DFT results

Formula & Symmetry & Theory & Result & experiment \\
\hline
zinc-blende BN & - & r2SCAN+rVV10 & energy of formation -1.39 eV/atom & formation enthalpy = -266.9 kJ/mol, or -1.383 eV/atom (powder, 298.15 K, fluorine bomb calorimetry) \\
Sc$_3$SiB$_4$(11-26) surface & P-6m2 & r2SCAN meta-GGA & surface energy 2.08 J/m2 & - \\
AuZn & P2$_1$3 & r2SCAN meta-GGA & shear modulus 23.6 GPa; Young's modulus 66.8 GPa & - \\
Sr$_2$Mo$_2$O$_5$ & Pbam & r2SCAN meta-GGA & energy of formation -2.34 eV/atom & - \\